Simulation summary

Within PET-OMat-S (machine-learned potential), 3C-aluminum nitride is found to have a cell volume per atom of 10.7 Å3/atom. In the lab, AlN (P63mc) shows a volume of 10.43 Å³/atom (diffraction). Within PET-OMat-S (machine-learned potential), vanadium nitride [P6_3/mmc] (+1% biaxial strain in the (0001) plane) is found to have a cell volume per atom of 8.7 Å3/atom. Measurements on unstrained VN (Fm-3m) find a volume of 8.77 Å³/atom (diffraction). Within LDA, magnesium sulfide [F-43m] is found to have a cell volume per atom of 22.4 Å3/atom. In the lab, MgS (Fm-3m) shows a volume of 17.61 Å³/atom (diffraction). Ir3AgCu4Al8 [Cm] was studied in PBE, where its length of lattice vector a equals 17.31 Å, its unit-cell edge length b equals 4.217 Å, its length of lattice vector c equals 7.279 Å, its ρ_calc equals 7.899 g/cm^3, its avg. NN distance rNN equals 2.505 Å and its conventional unit cell angle β equals 114.0 deg. Within WC, antifluorite Li2S [Fm-3m] (+2% biaxial strain in the (001) plane) is found to have a calculated smallest direct gap of 3.864 eV. Within Stillinger-Weber (force field), Cd2ZnS2Se [P3m1] (+3.6% uniaxial strain along [11-20]) is found to have a cell volume per atom of 24.6 Å3/atom. MgCu2 [I4/mmm] was studied in PBE, where its density of states N(E) averaged over approximately EF ± 0.2 eV equals 0.338 states/eV per atom and its average vF equals 9.994 10⁵ m/s. PdCrO2 [C2/m] (-1.5% biaxial strain in the (001) plane) was studied in PBE, where its density of states N(E) averaged over approximately EF ± 0.4 eV equals 0.334 states/eV per atom, its maximum local spin moment equals 2.592 μB, its E_strain equals 4.390 meV/atom and its average in-plane stress (σxx + σyy)/2 (tensile > 0) equals -3.931 GPa. Experimentally, PdCrO2 (R-3m) has an ordered moment of 2.2 μB (for Cr, at 2 K, by neutron diffraction, on a single crystal). Within PBEsol, HfTiVN3 [P3m1] (-1.6% biaxial strain in the (10-10) plane) is found to have a density of states N(E) averaged over approximately EF ± 0.2 eV of 0.476 states/eV per atom, an E_strain of 9.262 meV/atom and an average in-plane stress (σxx + σyy)/2 (tensile > 0) of -9.416 GPa. Hf2NbTa2C5 [Imm2] was studied in r2SCAN, where its ρ_calc equals 12.45 g/cm^3, its avg. NN distance rNN equals 2.246 Å, its length of lattice vector a equals 3.205 Å, its unit-cell edge length b equals 4.532 Å, its length of lattice vector c equals 16.02 Å and its mean bond length between the Hf site and its 6 nearest neighbours equals 2.285 Å. hexagonal GdH3O3 (-1% biaxial strain in the (0001) plane) was studied in MACE-MPA-0 (machine-learned potential), where its cell volume per atom equals 9.1 Å3/atom. In the lab, unstrained GdH3O3 (P63/m) shows a volume of 9.00 Å³/atom (diffraction). Within PBEsol, zinc silicon nitride [P3m1] is found to have a hole effective mass (harmonic mean over directions) of 0.615 m₀, a GH of 94.47 GPa, a Hill-averaged Young's modulus of 242.0 GPa, an elastic constant C11 of 319.6 GPa and an elastic constant C12 of 125.5 GPa. Within PET-MAD-S 1.6 (machine-learned potential), ZnGeN2 [P21/c] (-1% uniaxial strain along [100]) is found to have a cell volume per atom of 11.9 Å3/atom. Experiment gives unstrained ZnGeN2 (Pna21) a volume of 11.40 Å³/atom (diffraction). In2GaSb3 [Cc] (-0.5% biaxial strain in the (010) plane) was studied in PBE, where its cell volume per atom equals 34.0 Å3/atom. Sn2Ge3SiN8 [C2] was studied in PBE, where its calculated smallest direct gap equals 1.173 eV. ZnCdGaAl3O8 [R3m] (+0.75% biaxial strain in the (0001) plane) was studied in PBEsol, where its E_strain equals 1.220 meV/atom and its average in-plane stress (σxx + σyy)/2 (tensile > 0) equals 2.577 GPa.